Simulation summary

| formula | symmetry | system | observed | theory | remark | result |
|---|---|---|---|---|---|---|
| Mg1 P1 Sr3 | Pm3̄m, #221 | point defect As(P), 1 of 8 replaced | - | DFT-r2SCAN | - | density of states within about 0.4 eV of the Fermi energy 0.810 states/eV per atom |
| Ag7 Au3 In2 | P3m1, #156 | neutral point defect Au(Ag) (site 3 of 7), 48-atom supercell | - | DFT-PBEsol | - | density of states within about 0.4 eV of the Fermi energy 0.322 states/eV per atom |
| linzhiite (FeSi₂) | - | point defect Pt(Si), 12.5% Pt substitution | - | HSEsol | doubtful: the average over energy may be far from the value at the Fermi level itself, and can even change the other way | density of states within about 0.4 eV of the Fermi energy 0.192 states/eV per atom |
| Sr5CaZn6 | Cmmm | - | - | DFT-r2SCAN | - | density of states within about 0.4 eV of the Fermi energy 0.696 states/eV per atom |
| Fe2 Ni1 Pt1 | I4/mmm, #139 | neutral point defect V(Pt), 32-atom supercell | - | HISS | - | density of states within about 0.4 eV of the Fermi energy 0.277 states/eV per atom; electron spin polarization in an energy window around EF -36.57 %; maximum local spin moment 3.409 Bohr magnetons |
| Co2 In1 Y2 | P4/mbm, #127 | - | - | PBEsol+SOC | - | density of states within about 0.4 eV of the Fermi energy 0.993 states/eV per atom; maximum on-site orbital magnetic moment (absolute value) 0.037 Bohr magnetons |
| Mn3IrSi | P213 | - | ordered moment = 2.92 μB (for Mn, 5 K, powder neutron diffraction) | GAM | - | density of states within about 0.4 eV of the Fermi energy 0.875 states/eV per atom; electron spin polarization in an energy window around EF -15.72 %; maximum local spin moment 3.141 Bohr magnetons |
| Al2 Co1 Fe1 | P4/mmm, #123 | point defect Hg(Al), doped with 25% mercury and biaxially strained by +2.25% in the (001) plane | - | AM05 | - | density of states within about 0.4 eV of the Fermi energy 0.964 states/eV per atom; electron spin polarization in an energy window around EF -42.17 %; M_tot per cell 2.25 Bohr magnetons; maximum local spin moment 1.188 Bohr magnetons |
| Pt1 Si2 | Pnnm, #58 | point defect Al(Si), 1 of 16 replaced | - | DFT (LDA) | - | density of states within about 0.4 eV of the Fermi energy 0.347 states/eV per atom |
| C2 S1 Si1 Ti4 | P6̄m2, #187 | point defect B(C), 1 of 8 replaced | - | DFT-r2SCAN | - | density of states within about 0.4 eV of the Fermi energy 0.346 states/eV per atom |
| Y6GaTe5 | C2/m | - | - | DFT-PBEsol | - | density of states within about 0.4 eV of the Fermi energy 0.436 states/eV per atom; shear modulus (VRH average) 34.07 GPa; aggregate Young's modulus Y (VRH) 86.85 GPa; Hill-averaged Poisson ratio 0.275; isotropic aggregate VP 4.209 km s⁻¹; transverse wave speed cT in a polycrystalline solid 2.346 km s⁻¹ |
| Nb1 O8 Ti1 W2 | Cmmm, #65 | - | - | DFT-HSE06 | - | density of states within about 0.4 eV of the Fermi energy 0.285 states/eV per atom |
| Pd2 Te3 | P3̄m1, #164 | neutral point defect Teᵢ, 30-atom supercell | - | DFT-r2SCAN | - | density of states within about 0.4 eV of the Fermi energy 0.512 states/eV per atom |
| Ge1 Pd3 | I4/mcm, #140 | point defect Ag(Pd) (13-fold site), 1 of 24 replaced | - | DFT (LDA) | - | density of states within about 0.4 eV of the Fermi energy 0.304 states/eV per atom |
| In1 Pt6 Ti1 | P4/mmm, #123 | neutral point defect V(In), 32-atom supercell | - | vdW-DF2 | - | density of states within about 0.4 eV of the Fermi energy 0.629 states/eV per atom |
| Ti5WZn2 | I4/mmm | - | - | DFT-HSE06 | - | density of states within about 0.4 eV of the Fermi energy 0.816 states/eV per atom |
| Ag4 Al5 Ca2 | Fmmm, #69 | point defect Cd(Al) (site 3 of 3), 1 of 15 replaced | - | SG4 | - | density of states within about 0.4 eV of the Fermi energy 0.325 states/eV per atom |
| Al3 Ru2 | I4/mmm, #139 | point defect Ag(Ru), 1 of 10 replaced | - | LDA (VWN) | - | density of states within about 0.4 eV of the Fermi energy 0.266 states/eV per atom |
| Nb4ZnSi | P4/mcc | - | - | SOGGA | - | density of states within about 0.4 eV of the Fermi energy 0.719 states/eV per atom |
| Pt7 Sc1 | Fm3̄m, #225 | point defect Ni(Pt) (next to 10 Pt and 2 Sc), 1 of 28 replaced | - | optB88-vdW | - | density of states within about 0.4 eV of the Fermi energy 0.977 states/eV per atom |
| ordered Hf₀.₅Zr₀.₅Pt₈ | C2/m, #12 | - | - | DFT-PBEsol | - | density of states within about 0.4 eV of the Fermi energy 0.841 states/eV per atom; mixing enthalpy with respect to I4/mmm HfPt₈ and I4/mmm ZrPt₈ 0.037 meV atom⁻¹ |
| Ge1 Ni3 Pt1 Si3 | R3, #146 | point defect Co(Pt), 1 of 4 replaced | - | DFT-r2SCAN | - | density of states within about 0.4 eV of the Fermi energy 0.357 states/eV per atom |
| NbMo2SSe5 | - | sheet | - | DFT-HSE06 | - | density of states within about 0.4 eV of the Fermi energy 0.237 states/eV per atom |
| Ca3 Cu4 | R3̄, #148 | neutral point defect Cᵢ, 28-atom supercell | - | DFT-PBEsol | - | density of states within about 0.4 eV of the Fermi energy 0.477 states/eV per atom |
| Ba2 Cr1 Mo1 O6 | Fm3̄m, #225 | - | - | DFT-PBEsol | - | density of states within about 0.4 eV of the Fermi energy 0.243 states/eV per atom; electron spin polarization in an energy window around EF -75.00 %; maximum local spin moment 2.076 Bohr magnetons |
| Cu3 Ti1 Zn4 | P4/mmm, #123 | point defect Au(Cu) (site 2 of 3), 1 of 12 replaced | - | HISS | doubtful: the cells may be in different spin or electronic states, so their differences needn't come from the stated change | density of states within about 0.4 eV of the Fermi energy 0.335 states/eV per atom |
| Hf2 Nb1 S10 Zr2 | P3m1, #156 | neutral point defect V(S) (site 1 of 10), 45-atom supercell | - | r2SCAN+D3(BJ) | - | density of states within about 0.4 eV of the Fermi energy 0.336 states/eV per atom |
| Ag9 Sr3 Zn2 | Immm, #71 | - | - | DFT-PBEsol | - | density of states within about 0.4 eV of the Fermi energy 0.381 states/eV per atom; shear modulus (VRH average) 19.70 GPa; aggregate Young's modulus Y (VRH) 53.50 GPa; Hill-averaged Poisson ratio 0.358 |
| Cu1 Nb2 Zn3 | P6₃/mmc, #194 | - | - | DFT-r2SCAN | - | density of states within about 0.4 eV of the Fermi energy 0.808 states/eV per atom |
| VZn7 | Fm-3m | - | - | HISS | doubtful: a missing or small moment may come from starting with too little spin, or none | density of states within about 0.4 eV of the Fermi energy 0.195 states/eV per atom |
| In1 N2 Zr1 | P4/nmm, #129 | - | - | BEEF-vdW | - | density of states within about 0.4 eV of the Fermi energy 0.186 states/eV per atom |
| β1-Cu₃Al | - | point defect Zn(Cu) (next to 8 Cu), 16.7% Zn substitution | - | DFT-r2SCAN | - | density of states within about 0.4 eV of the Fermi energy 0.212 states/eV per atom |